tetragonal Au2Zr (I4/mmm)
functional: PBEsol
cell volume per atom: 18.3 Å^3/atom

orthorhombic ordered Mg0.5Zn0.25Hg0.25Se0.5Te0.5 (Amm2)
functional: MACE-MPA-0 (machine-learned potential)
cell volume per atom: 30.5 Å^3/atom

MgLi2SiSe2S2 (C2)
functional: PBEsol
cell volume per atom: 21.3 Å^3/atom

tetragonal Ni2RhV (P4/mmm)
functional: r2SCAN+rVV10
cell volume per atom: 11.7 Å^3/atom

tetragonal ordered Mg2Si0.5Ge0.5 (P4/mmm)
functional: vdW-DF
cell volume per atom: 22.5 Å^3/atom

tetragonal RhLaMgGe2 (I-4m2)
functional: PET-OMat-S (machine-learned potential)
cell volume per atom: 20.1 Å^3/atom

hexagonal Al3RhNb2 (P6_3/mmc)
functional: r²SCAN
cell volume per atom: 15.4 Å^3/atom

rhombohedral thallium(I) hexafluoroarsenate (R-3)
functional: PET-MAD-S 1.6 (machine-learned potential)
cell volume per atom: 15.2 Å^3/atom

tetragonal InTe (I4/mcm)
functional: r2SCAN-L
cell volume per atom: 33.4 Å^3/atom
experimental value: InTe (Fm-3m): volume = 29.22 Å³/atom (diffraction)

orthorhombic CdCo2Si (Cmmm)
functional: PBEsol
remark: doubtful: it relaxed to a cell whose proportions differ from the given one's by over 8%
cell volume per atom: 12.2 Å^3/atom

monoclinic Ir5Fe (Cm)
functional: r²SCAN
cell volume per atom: 14.0 Å^3/atom

MnFe7Pd6Ni2 (C2)
functional: PBEsol
cell volume per atom: 12.7 Å^3/atom

hexagonal Zr4SiC2P (P-6m2)
functional: r²SCAN
cell volume per atom: 16.0 Å^3/atom

Hf6PdGa2 (P-62m)
functional: r²SCAN
cell volume per atom: 19.8 Å^3/atom

orthorhombic RhLa3O7 (Cmcm)
functional: HSE06
cell volume per atom: 14.3 Å^3/atom

tetragonal Cu5Pd4 (I4/mmm)
functional: EAM (force field)
cell volume per atom: 13.3 Å^3/atom

tetragonal Ir2CoFe13 (P4/mmm)
functional: r²SCAN
cell volume per atom: 12.1 Å^3/atom

monoclinic HfSrBaSe4 (Pm)
functional: MACE-MPA-0+D3(BJ) (machine-learned potential)
cell volume per atom: 31.3 Å^3/atom

tetragonal PtSnO4 (I4_1md)
functional: r²SCAN
cell volume per atom: 11.5 Å^3/atom

tetragonal Hg2PdZr (P4/mmm)
functional: PBEsol
cell volume per atom: 19.3 Å^3/atom

tetragonal Co4Mn (I4/m)
functional: PET-OMat-S (machine-learned potential)
cell volume per atom: 11.0 Å^3/atom

orthorhombic Pt2Mo (Immm)
functional: r²SCAN
cell volume per atom: 15.2 Å^3/atom
experimental value: volume = 15.06 Å³/atom (diffraction)

HgCd2SSe2 (P1)
functional: Stillinger-Weber (force field)
cell volume per atom: 26.8 Å^3/atom

Ba5TaNb3O15 (P3m1)
functional: PBEsol
cell volume per atom: 14.1 Å^3/atom

BaGa2O4 (Fd-3m)
functional: r²SCAN
cell volume per atom: 13.5 Å^3/atom

CuHg2AlSe4 (Pmn21)
functional: PBEsol
cell volume per atom: 24.8 Å^3/atom

tetragonal Au5Pd4 (I4/mmm)
functional: r2SCAN+D3(BJ)-ATM
cell volume per atom: 16.2 Å^3/atom

trigonal In2Ti6N (P-3m1)
functional: PBEsol
cell volume per atom: 15.8 Å^3/atom

Hg4Po3Te (Pm-3m)
functional: OFR2
cell volume per atom: 29.0 Å^3/atom

tetragonal RbO4I (I4_1/a)
functional: HSE06
cell volume per atom: 19.7 Å^3/atom
experimental value: volume = 19.04 Å³/atom (diffraction)

monoclinic Sr4Mg4GaSiSn2 (Pm)
functional: PBEsol
cell volume per atom: 27.8 Å^3/atom

monoclinic elemental silicon (P2_1/m)
functional: r²SCAN
cell volume per atom: 20.8 Å^3/atom
experimental value: Si (Fd-3m): volume = 20.02 Å³/atom (300 K, diffraction)